DFT results

## rhombohedral C₂MoTa (space group R3m, #160)
PBEsol results
frequency of the lowest Γ-point optical mode (negative values denote imaginary frequencies): 94.57 cm^-1

## InGa2PSb2 (space group I-4m2), on the lattice of InGa2PAs2
r2SCAN results
⟨dNN⟩: 2.441 angstrom
average distance from the Sb site to its 4 nearest neighbors: 2.571 angstrom

## rhombohedral CTiV (space group R3m, #160), fixed ZrTiC cell
r2SCAN results
calculated band-gap energy: 0.00 eV

## tetragonal C₂HfNTi₂ (space group I4mm, #107)
PET-OMat-S (machine-learned potential) results
remark: without LO-TO splitting
ω_max(Γ): 674 cm^-1

## Cu2O (space group Pn-3m), at 16 GPa
HSE06 results
calculated minimum direct band gap: 1.324 eV
measured: Cu2O (cuprite, Pn-3m) at ambient pressure: band gap 2.0 eV

## half-Heusler yttrium platinum antimonide
PBEsol results
Poisson's ratio from the Hill-averaged bulk and shear moduli: 0.293
longitudinal acoustic velocity (polycrystalline average): 4.327 km s⁻¹
transverse acoustic velocity vT in polycrystalline form: 2.342 km s⁻¹
θD^el: 272.9 K
measured: longitudinal speed of sound 4.409 km/s (polycrystal, 92.4% dense, ultrasonic pulse echo), transverse speed of sound 2.512 km/s (polycrystal, 92.4% dense, ultrasonic pulse echo), Debye temperature 283 K (polycrystal, 92.4% dense, from elastic constants, from ultrasonic pulse-echo speeds of sound)

## rhombohedral sodium yttrium oxide (space group R3̄m, #166)
PBEsol results
elastic stiffness coefficient c33: 122.0 GPa
elastic stiffness coefficient c44: 35.10 GPa
Poisson's ratio from the Hill-averaged bulk and shear moduli: 0.239
longitudinal acoustic velocity (polycrystalline average): 6.112 km s⁻¹
transverse acoustic velocity vT in polycrystalline form: 3.581 km s⁻¹
θD^el: 494.0 K

## NbRu2Al (space group Fm-3m)
PBEsol results
cell length a: 6.123 angstrom
ρ: 9.316 g/cm3
⟨dNN⟩: 2.652 angstrom
distance from niobium to the closest atom in its first coordination shell: 2.652 angstrom
maximum first-shell Nb–neighbour separation r_max: 2.652 angstrom
measured: a = 6.135 Å (diffraction)

## fluorite calcium fluoride, ε_biax = +2% in the (111) plane
PET-OMat-S (machine-learned potential) results
average volume per atom: 14.3 Å³ per atom
measured: unstrained CaF2 (Fm-3m): volume 13.50 Å³/atom (100 K, diffraction)

## wurtzite zinc oxide (space group P6₃mc, #186), ε_biax = +1.2% in the (0001) plane
PBEsol results
calculated band-gap energy: 0.74 eV
measured: unstrained ZnO (P63mc): band gap 3.2 eV (bulk)

## trigonal AsInNY (space group P3m1, #156)
PBEsol results
conduction-band effective mass: 0.14 m₀

## tetragonal AlBN₂ (space group P4̄m2, #115)
PET-OMAD-S (machine-learned potential) results
compression modulus: 262 GPa

## osbornite (titanium nitride)
PBE results
electronic density of states near the Fermi level (within about 0.2 eV): 0.429 states/eV per atom
average electron speed at the Fermi level: 6.964 10⁵ m/s

## B11 AuTi (space group P4/nmm, #129)
r2SCAN results
average volume per atom: 16.8 Å³ per atom
measured: AuTi (Pm-3m): volume 17.23 Å³/atom (diffraction)

## rhombohedral AlAs₂B (space group R3m, #160)
PET-OMAD-S (machine-learned potential) results
remark: without LO-TO splitting
ω_max(Γ): 622 cm^-1

## rocksalt magnesium oxide
revPBE results
Voigt–Reuss–Hill shear modulus: 110.2 GPa
aggregate Young's modulus Y (VRH): 261.8 GPa
elastic stiffness coefficient c11: 245.3 GPa
elastic stiffness coefficient c12: 87.40 GPa
elastic stiffness coefficient c44: 137.7 GPa
measured: shear modulus 130.8 GPa, Young's modulus 300 GPa (rock-salt), C11 286 GPa (single crystal, 293 K, ultrasonic), C12 96.5 GPa (rock salt, single crystal, 293 K), C44 155 GPa (periclase, single crystal, 298 K, adiabatic)

## rhombohedral ordered AlSe₀.₅S₀.₅ (space group R3m, #160)
PET-OMAD-S+D3(BJ) (machine-learned potential) results
remark: without LO-TO splitting
ω_max(Γ): 480 cm^-1

## tetragonal AlCo₂Ta (space group P4/mmm, #123), fixed TaRu₂Al cell
PBEsol results
⟨dNN⟩: 2.643 angstrom
average distance from the Co site to its 14 nearest neighbors: 2.829 angstrom

## orthorhombic NbPd₂ (space group Immm, #71)
PBEsol results
transverse acoustic velocity vT in polycrystalline form: 2.821 km s⁻¹
θD^el: 379.7 K

## tetragonal BeS₂Zn (space group P4̄m2, #115)
PET-OMat-S (machine-learned potential) results
remark: without LO-TO splitting
ω_max(Γ): 552 cm^-1

## MoGeSi (space group I4mm)
PBE results
enthalpy of formation: -0.29 eV atom⁻¹

## cubic thallium hexafluorosilicate (space group Fm3̄m, #225)
PBEsol results
average volume per atom: 16.5 Å³ per atom

## CsCl-type RuV
LDA results
remark: doubtful
electronic density of states near the Fermi level (within about 0.4 eV): 1.369 states/eV per atom

## hcp ruthenium (space group P6₃/mmc, #194), pressurized to 6 GPa
LDA results
remark: without LO-TO splitting
ω_max(Γ): 281 cm^-1